Calculated properties

Task: estimate the r²SCAN result for L21 MnFe₂Si (remark: not the ground state).
Answer: total magnetic moment per atom 1.4 Bohr magnetons per atom
As measured, MnFe2Si (Fm-3m) has a saturation moment per atom of 0.65 μB (magnetization).

Q: What does r²SCAN give for CsNC (space group Amm2)?
A: The me* is 0.69 mₑ.

Task: estimate the rev-vdW-DF2 result for ZrWC₂ (space group P-6m2).
Answer: electronic density of states near the Fermi level (within about 0.2 eV) 0.652 states/eV per atom and average Fermi velocity 3.075 10⁵ m/s

Task: estimate the PW91 result for SnSi₂O₆ (space group C2).
Answer: calculated direct band gap 3.433 eV

Task: estimate the PET-OMat-S (machine-learned potential) result for FeCuSi2 (space group Pmn21) (remark: doubtful: it relaxed to a cell whose proportions differ from the given one's by over 8%).
Answer: VRH shear modulus G 64.14 GPa and E_Hill 167.7 GPa

Q: What does PET-OMat-S (machine-learned potential) give for zincblende SnC (space group F-43m)?
A: The atomic volume is 16 Å3/atom.

Q: What does PBE+D3(BJ) give for ordered In₀.₇₅Ga₀.₂₅Se (space group P3m1) (-1% biaxial strain in the (10-10) plane)?
A: The elastic strain energy is 0.998 meV atom⁻¹ and the mean in-plane stress (negative in compression) is -0.586 GPa.

Task: estimate the GGA-PBE result for Lu₃Co₆Ni₂Ga (space group P6₃/mmc).
Answer: highest spin moment of any atom 1.190 μB